Calculated properties

formula	space group	system	experiment	functional	remark	highest Γ-point phonon frequency [cm⁻¹]
HfMoSe2Te2	#187	-	-	rVV10	without LO-TO splitting	297
Hf2Ir	#140	-	-	DFT (r2SCAN)	without LO-TO splitting	195
Ti2Ta2C3	#12	in the Cr2Ta2C3 lattice	-	DFT-PBEsol	without LO-TO splitting	916
Hg2ZnSSe2	#156	-	-	DFT (r2SCAN)	without LO-TO splitting	314
NbW3Al4	#6	-	-	DFT-PBEsol	without LO-TO splitting	349
A15 W	-	(001) biaxial strain, ε = -0.75%	-	hybrid DFT (HSE06)	without LO-TO splitting	258
Pt4Ni6LiAu	I4/mmm	on the lattice of Pt4Pd6LiAu	-	DFT-PBEsol	without LO-TO splitting	303
CrSi2	#70	(001) biaxial strain, ε = +2%	CrSi2 (P6222): highest zone-centre phonon 456 cm⁻¹ (the highest Raman-active mode, at 295 K, by Raman spectroscopy, on a single crystal)	DFT (r2SCAN)	without LO-TO splitting	510
Mg2GeSe4	Fd-3m	at 3 GPa	-	DFT-PBEsol	without LO-TO splitting	329
VPt2Ag	#123	-	-	PET-OMat-S (machine-learned potential)	without LO-TO splitting	274
Ge3S2Se4	P-3m1	-	-	rVV10	without LO-TO splitting	340
HfZrBr8	P2	-	-	rVV10	without LO-TO splitting	270
BF2	#14	-	-	rVV10	without LO-TO splitting	1357
pyrite-type SiN2	-	(001) biaxial strain, ε = +2.4%	-	DFT (r2SCAN)	without LO-TO splitting	986
L12 MnNi3	Pm-3m	+0.8% biaxial strain in the (001) plane	-	DFT-PBEsol	without LO-TO splitting	299
LaNi2Ga	R-3m	-	-	PET-OMat-S (machine-learned potential)	without LO-TO splitting	239
Nb2V3Al	R-3m	-2.4% biaxial strain in the (11-20) plane	-	DFT-PBEsol	without LO-TO splitting	490
GeN3Cl	#11	in the PbN3Cl lattice	-	DFT-PBEsol	without LO-TO splitting	2112
Ag2GeTe3	Imm2	-	-	DFT-PBEsol	without LO-TO splitting	220
gamma''-NbNi3	#139	+1% [001] uniaxial strain	-	PET-OMat-S (machine-learned potential)	without LO-TO splitting	234
FeSi-type CoSi	-	-2.4% [110] uniaxial strain	unstrained CoSi (B20 cubic, P213): highest zone-centre phonon 423.4 cm⁻¹ (single crystal, 40 K, inelastic neutron scattering)	PET-OMat-S (machine-learned potential)	without LO-TO splitting	444
ZrPt3S8	#164	-	-	r2SCAN+D3(BJ)	without LO-TO splitting	350
FeAs2	Pnnm	-	-	hybrid DFT (HSE06)	without LO-TO splitting	367
Nb2IrPt5	#139	-3% [100] uniaxial strain	-	PET-OMat-S (machine-learned potential)	without LO-TO splitting	188